| Formula | Symmetry | Functional | Remark | Energy of formation [eV/atom] | observed |
|---|---|---|---|---|---|
| BeZnPb2As4 | I-42m | HSE06 | doubtful: it includes the strain energy of another functional's geometry | -0.1 | - |
| lithium aluminum disulfide (LiAlS2) | I-42d | PET-OMat-S (machine-learned potential) | - | -1.3 | - |
| LiLuNiSn | F-43m | LAK | - | -0.5 | - |
| Ba2Al3GaO8 | P3 | PBEsol+D3 | doubtful: it includes the strain energy of another functional's geometry | -2.8 | - |
| C8H9NO | P-1 | PBEsol | doubtful: it includes the strain energy of another functional's geometry | -0.2 | - |
| Ga7AsSb6 | I-4m2 | PET-OMAD-S (machine-learned potential) | - | -0.1 | - |
| Pb2Cd2SSe3 | R3m | PBEsol | - | -0.4 | - |
| In2BNAs2 | Imm2 | OFR2 | doubtful: it includes the strain energy of another functional's geometry | 0.0 | - |
| ScAsSeTe2 | R-3m | LDA | doubtful: it includes the strain energy of another functional's geometry | -0.7 | - |
| Mg3P2O8 | Cmce | r²SCAN | - | -2.9 | Mg3P2O8 (P21/c): formation enthalpy -3780.7 kJ/mol (298 K) |
| Cd3Be5Se4Te4 | R3m | PET-OMat-S (machine-learned potential) | - | -0.4 | - |
| GeHgS2 | P3m1 | r²SCAN | - | -0.2 | - |
| La2LiAuIn4 | Amm2 | AM05 | doubtful: it includes the strain energy of another functional's geometry | -0.5 | - |
| Zn2Sn2As3P | C2 | PBEsol | - | -0.2 | - |
| BaIr | R-3m | PBEsol | - | -0.1 | - |
| Sc2AgZn | Pmma | r²SCAN | - | -0.4 | - |
| Y2Cu2O5 | P42/m | PBEsol | - | -2.3 | Y2Cu2O5 (Pna21): formation enthalpy -2210 kJ/mol (powder, 298.15 K) |
| SnTl2GeP4 | Fmm2 | LDA | doubtful: it includes the strain energy of another functional's geometry | 0.2 | - |
| Cd3PbSe4 | Pm-3m | LDA | doubtful: it includes the strain energy of another functional's geometry | -0.4 | - |
| Mn7Ge | Fm-3m | LDA | doubtful: it includes the strain energy of another functional's geometry | 0.9 | - |
| PbZn6Te7 | R3m | MACE-MPA-0 (machine-learned potential) | - | -0.4 | - |
| RuNiCu9Al | P3m1 | rev-vdW-DF2 | doubtful: it includes the strain energy of another functional's geometry | 0.1 | - |
| CSi5 | C222 | r²SCAN | - | 0.2 | - |
| Zr3NbO8 | Pmm2 | MACE-MPA-0 (machine-learned potential) | - | -3.2 | - |